MGGAC predicts that F replacing B (F_B) in hexagonal MnB2 (#191) (sublattice concentration 1/16) has a density of electronic states g(E) within roughly 0.4 eV on either side of the Fermi level of 0.217 states/eV per atom, a spin polarization ratio near the Fermi energy of 5.20 %, a M_tot per cell of 1.877 Bohr magnetons and a max. atomic spin moment ms of 3.196 Bohr magnetons.

DFT-HSE06 predicts that a neutral Mg vacancy (V_Mg) in hexagonal ordered Mg0.5Zn0.5O (#186) (32-atom host supercell, chemical potentials taken from the elemental phases) (remark: doubtful: it includes the strain energy of another functional's geometry) has an energy of formation of 8.92 eV.

BEEF-vdW gives a thin (110)-oriented layer of Al2CuAg3 (thickness ≈ 9 Å, indices referred to the ordered cell) (remark: doubtful) a density of electronic states g(E) within roughly 0.2 eV on either side of the Fermi level of 0.316 states/eV per atom.

PBEsol+SOC gives As replacing O (As_O) in cubic AcOH (#216) (sublattice concentration 1/8) a M_tot per cell of 0.903 Bohr magnetons, a max. atomic spin moment ms of 0.255 Bohr magnetons and a magnitude of the largest atomic orbital magnetic moment of 0.001 Bohr magnetons.

DFT-HSE06 gives Ga substituting for Sn in a sheet of ZrSnS4 (1 in 6) a calculated largest energy gap near the Fermi level of 1.237 eV and a calculated energy gap between occupied and unoccupied states of 0.000 eV.

DFT-PBEsol predicts that a neutral As vacancy (V_As) in hexagonal Rh6SrSiAs3 (#187) (33-atom host supercell, chemical potentials taken from the elemental phases) has an energy of formation of 2.88 eV.

DFT-r2SCAN predicts that the tetragonal Al5Pd4Co (101) surface (#123) (5.8 Å thick) has a net magnetic moment μ of 0.06 μ_B/atom.

HISS gives the (010) surface of Cd5SeTe4 (Imm2) (11.3 Å film) a calculated Eg of 2.21 eV. In experiments on bulk Cd5SeTe4 (alloy, F-43m), the band gap is 1.43 eV (photoluminescence).

r²SCAN+SOC gives the tetragonal Nb4SiBi2 (101) surface (#140) (11.1 Å thick) a density of electronic states g(E) within roughly 0.2 eV on either side of the Fermi level of 0.694 states/eV per atom.

DFT-PBEsol predicts that As replacing P (As_P) (site 1 of 3) in orthorhombic RhIr3Ca2P4 (#21) (sublattice concentration 1/12) has a substitution energy of 0.96 eV.

DFT (LDA) predicts that a two-dimensional structure of monoclinic NbAuS3 (#11) (2 monolayers) has an electron affinity (EA) of 5.70 eV.

DFT-r2SCAN predicts that the orthorhombic Al2InAs3 (100) surface (#31) (4.1 Å thick) has a surface energy of 0.60 J m⁻².

EV93 gives cubic NiFr2Cl6 (#225) a Δn (ne − no) of 0.000.

DFT-r2SCAN gives Rb4AuICl2 (P2/m) a lattice parameter a of 8.410 Å, a lattice parameter b of 4.857 Å and a unit cell dimension c of 8.525 Å.

DFT-HSE06 gives trigonal Al3Y9S2O (#164) a density of electronic states g(E) within roughly 0.4 eV on either side of the Fermi level of 0.527 states/eV per atom.

DFT-PBEsol gives the rhombohedral GaCuSr2 (11-20) surface (#160) (6.5 Å thick) a density of electronic states g(E) within roughly 0.2 eV on either side of the Fermi level of 0.906 states/eV per atom.